DFT results

HSE06 gives CaHgO2 in R-3m a mean atomic volume of 17.5 Å³ per atom.
r2SCAN predicts that Ba4Sr2C9 in C2/m has a mean atomic volume of 19.5 Å³ per atom.
r2SCAN gives MgAl2O4 in P4122 a mean atomic volume of 9.2 Å³ per atom. Experimentally, MgAl2O4 (Fd-3m) has a volume of 9.45 Å³/atom (diffraction).
B3LYP predicts that In2VO4(AsO4) in Amm2 has a mean atomic volume of 13.9 Å³ per atom.
r2SCAN predicts that LiRu16Zn2Al in C2/m has a mean atomic volume of 13.6 Å³ per atom.
r2SCAN+U predicts that pyrochlore Cd2Ta2O7 has a mean atomic volume of 12.8 Å³ per atom. In experiments on it, the volume is 12.71 Å³/atom (diffraction).
HSE06 gives Mg3Zn5Pt4O16 in Cm a mean atomic volume of 11.1 Å³ per atom.
r2SCAN+U+rVV10 gives Cu3O4 in C2/m a mean atomic volume of 10.2 Å³ per atom.
r2SCAN gives Y2ScIrO6 in P21/c a mean atomic volume of 11.9 Å³ per atom.
r2SCAN gives PaCuC in P42/mmc (non-spin-polarized) a mean atomic volume of 15.5 Å³ per atom.
r2SCAN predicts that YIrH6 in R-3m has a mean atomic volume of 8.4 Å³ per atom.
r2SCAN+rVV10 gives K3NaMgCl6 in R-3c a mean atomic volume of 25.5 Å³ per atom.
r2SCAN gives Hf12Al4C7 in P-3m1 a mean atomic volume of 15.3 Å³ per atom.
r2SCAN gives SmFe2Si2 in I4/mmm a mean atomic volume of 16.1 Å³ per atom.
r2SCAN gives Bi2O3 in R-3c a mean atomic volume of 16.2 Å³ per atom. When Bi2O3 (P-421c) is measured, the volume is 16.88 Å³/atom (diffraction).
r2SCAN predicts that Ca2AgCd3As4 in P-6m2 has a mean atomic volume of 24.7 Å³ per atom.
r2SCAN gives MgNbO3 in P-1 (non-spin-polarized) a mean atomic volume of 11.1 Å³ per atom.
r2SCAN+U gives CaNiGe2O6 in C2/c a mean atomic volume of 11.8 Å³ per atom.
r2SCAN gives Ba2SbN3 in Cmc21 a mean atomic volume of 18.6 Å³ per atom.
r2SCAN gives Bi2PtO4 in P4/ncc a mean atomic volume of 16.1 Å³ per atom.
r2SCAN+rVV10 predicts that Cs2WO(O2)F4 in Cmc21 has a mean atomic volume of 18.8 Å³ per atom.
r2SCAN+rVV10 gives CsMgTeBr in P-42m a mean atomic volume of 37.9 Å³ per atom.
r2SCAN predicts that RbGd2H2S2 in R-3m has a mean atomic volume of 21.1 Å³ per atom.
r2SCAN+rVV10 predicts that RbTaNb2O8 in P1 has a mean atomic volume of 12.5 Å³ per atom.